Calculations on φ-AgIn2 (I4/mcm) (-1.5% biaxial strain in the (110) plane) with r2SCAN+D4+SOC yield a V/N of 22 A^3/atom. Measurements on unstrained AgIn2 (I4/mcm) find a volume of 22.17 Å³/atom (diffraction). With HSE, we obtain for PtSiP$_{2}$ (P-4m2) (using the NiSiP$_{2}$ cell parameters) a theoretical bandgap energy of 0.0 eV. With AM05, we obtain for Ta3B2 (P4/mbm) a V/N of 12 A^3/atom. Calculations on CsScS2 (P63/mmc) with DD-r2SCANH yield a theoretical bandgap energy of 3.2 eV. With r²SCAN, we obtain for In4AsPBi2 (I-4) a V/N of 32 A^3/atom. Calculations on Mo$_{4}$GeC$_{2}$Sb (P-6m2) (using the Nb$_{4}$GeC$_{2}$Sb cell parameters) with HSE yield a near-Fermi-level density of states (DOS, window half-width ≈ 0.2 eV) of 0.475 states/eV per atom. Calculations on CuScS$_{2}$ (P3m1) with HSE yield a V/N of 18 A^3/atom. As measured, it has a volume of 18.40 Å³/atom (diffraction). Calculations on AlAgCo$_{2}$ (P3m1) (+2% uniaxial deformation along [1-100], cell otherwise fixed) with SevenNet-l3i5 (machine-learned potential) yield a frequency of the lowest Γ-point optical mode (negative values denote imaginary frequencies) of 56.16 1/cm. Calculations on AgCuS (Cmcm) with r²SCAN yield a formation enthalpy of -0.2 eV per atom. Calculations on FeCrV$_{4}$ (P4/mmm) (under biaxial strain of +1% in the (001) plane) with GGA-PBEsol yield a near-Fermi-level density of states (DOS, window half-width ≈ 0.2 eV) of 0.693 states/eV per atom, a strain energy E$_{s}$ of 3.188 meV atom⁻¹ and an average in-plane stress (σ$_{xx}$ + σ$_{yy}$)/2 (tensile > 0) of 4.289 GPa. With GGA-PBEsol, we obtain for V$_{3}$S$_{3}$SeTe$_{2}$ (Cm) (using the Mo$_{3}$S$_{3}$SeTe$_{2}$ cell parameters) a near-Fermi-level density of states (DOS, window half-width ≈ 0.2 eV) of 0.522 states/eV per atom, a spin polarization P close to the Fermi level of -18.40 % and a highest spin magnetic moment among all atomic sites of 0.884 μB. With r²SCAN, we obtain for In$_{3}$AlS$_{4}$Se$_{2}$ (Cm) (remark: doubtful) a harmonic mean of the directional hole effective masses of 0.937 m_0. With DFT-LDA, we obtain for Mg3Te2S (Cc) (at 1.5 GPa) a theoretical lowest direct bandgap of 2.236 eV. Calculations on BeCd3S2Te2 (R3m) with r²SCAN (remark: without LO-TO splitting) yield a highest-frequency Γ mode without LO–TO splitting of 575 1/cm. Calculations on In$_{2}$CdZnLi$_{2}$Se$_{6}$ (P1) with GGA-PBEsol yield a formation enthalpy of -0.8 eV per atom. With rVV10, we obtain for krypton (P6$_{3}$/mmc) (under 3 GPa pressure) a V/N of 33 A^3/atom.